[DFT (r2SCAN)] KHg3NiF9 [P-6c2]: net magnetic moment μ = 0.14 μB/atom
[PET-OMat-S (machine-learned potential)] WNbAlC [P-3m1]: Voigt–Reuss–Hill shear modulus = 101.2 GPa, E_VRH = 256.1 GPa, second-order elastic constant C11 = 304.0 GPa, second-order elastic constant C12 = 91.95 GPa, second-order elastic constant C13 = 141.3 GPa, second-order elastic constant C33 = 278.0 GPa
[GFN1-xTB (tight binding)] ordered MoS1.5Se0.5 [P3m1], under uniaxial strain of -2% in the [0001] direction (remark: doubtful: it relaxed to a cell whose proportions differ from the given one's by over 8%): mh* (harmonic average over directions) = 1.083 m0, E_strain = 2.018 meV per atom, σ (uniaxial, tension positive) = -1.852 GPa
[PET-OMAD-S (machine-learned potential)] monoclinic LaTaO4 [P21/c], under uniaxial strain of -0.5% in the [010] direction (remark: doubtful: it relaxed to a cell whose proportions differ from the given one's by over 8%): E_strain = 0.123 meV per atom, σ (uniaxial, tension positive) = -0.626 GPa
[rev-vdW-DF2] bcc Cs: theoretical Eg = 0.00 eV; vs observed: band gap 0 eV (bcc, a metal, no gap)
[DFT (PBEsol)] GdPtHgMg [F-43m], at 3 GPa: net magnetic moment μ = 1.78 μB/atom
[PET-OMat-S (machine-learned potential)] ordered Sn0.5Si0.5O2 [I41/a]: volume per atom = 10.1 A^3/atom
[PET-OMat-S (machine-learned potential)] PtIn2 [I4/mcm]: Voigt–Reuss–Hill shear modulus = 24.71 GPa, E_VRH = 67.92 GPa, second-order elastic constant C11 = 124.0 GPa, second-order elastic constant C12 = 72.98 GPa, second-order elastic constant C13 = 65.34 GPa, second-order elastic constant C33 = 156.3 GPa
[DFT (PBEsol)] Mo3Ni [Pm-3m], fixed Fe3Ni cell: largest local spin magnetic moment μ_spin = 0.000 μ_B
[AM05] C14 YOs2 [P63/mmc] (remark: doubtful: it includes the strain energy of another functional's geometry): ΔHf = -0.25 eV per atom; vs observed: formation enthalpy -74.4 kJ/mol (powder, direct synthesis calorimetry at 1473 K)
[SevenNet-l3i5 (machine-learned potential)] Cs3NbO8 [I-42m]: Voigt–Reuss–Hill shear modulus = 7.43 GPa, E_VRH = 19.93 GPa, second-order elastic constant C11 = 45.19 GPa, second-order elastic constant C12 = 16.74 GPa, second-order elastic constant C13 = 12.23 GPa, second-order elastic constant C33 = 25.40 GPa
[MACE-MPA-0 (machine-learned potential)] RuCoSi4 [R-3m]: second-order elastic constant C11 = 198.0 GPa, second-order elastic constant C12 = 142.7 GPa, second-order elastic constant C13 = 149.6 GPa, second-order elastic constant C33 = 218.7 GPa, second-order elastic constant C44 = 30.26 GPa
[PBE+U] Ba4CrRe2O12 [R-3m]: net magnetic moment μ = 0.10 μB/atom
[AM05] Be [P63/mmc] (remark: doubtful): wavenumber of the lowest-lying optical phonon at the Brillouin zone centre (negative if imaginary) = 495.4 cm⁻¹
[mBJ] YAl2GaN4 [Cmmm], +1.5% isotropic strain within the (010) plane: theoretical Eg = 2.68 eV
[PET-OMat-S (machine-learned potential)] Ni3Ga [Fm-3m]: volume per atom = 11.4 A^3/atom
[MACE-MPA-0 (machine-learned potential)] CdZnSeO [I212121] (remark: without LO-TO splitting): ω_max(Γ) = 409 cm⁻¹
[DFT (PBE)] CoCuAl2 [P4/mmm], under uniaxial strain of +1.5% in the [100] direction: c lattice constant = 5.917 Å, crystal density = 5.838 g/cm³, average nearest-neighbor distance = 2.510 Å, distance from aluminum to the closest atom in its first coordination shell = 2.482 Å, d_max from Al to its first coordination shell = 3.146 Å, average lateral strain = -0.552 %
[PET-OMat-S (machine-learned potential)] KVSe2 [R3m]: Voigt–Reuss–Hill shear modulus = 14.70 GPa, E_VRH = 39.51 GPa, second-order elastic constant C11 = 52.96 GPa, second-order elastic constant C12 = 38.83 GPa, second-order elastic constant C13 = 29.32 GPa, second-order elastic constant C33 = 82.43 GPa
[DFT (PBEsol)] CuPt-ordered In2PAs [R3m], -0.5% uniaxial strain along [0001]: volume per atom = 26.7 A^3/atom
[DFT (LDA)] ZrSi3C2Ge2 [P3m1]: ΔHf = 0.10 eV per atom
[DFT (PBE)] tetragonal WSi2 [I4/mmm], -1.5% isotropic strain within the (100) plane: theoretical Eg = 0.00 eV; vs observed: WSi2 (hexagonal, P6222): band gap 0.4 eV (film, resistivity vs temperature)
[GFN1-xTB (tight binding)] GeSi2N4 [P21/m], under +3% shear between [010] and [100]: mh* (harmonic average over directions) = 2.085 m0, E_strain = 1.941 meV per atom, shear stress τ = 1.752 GPa
[DFT (PBEsol)] Pb3CGe2 [Cm]: ΔHf = 0.77 eV per atom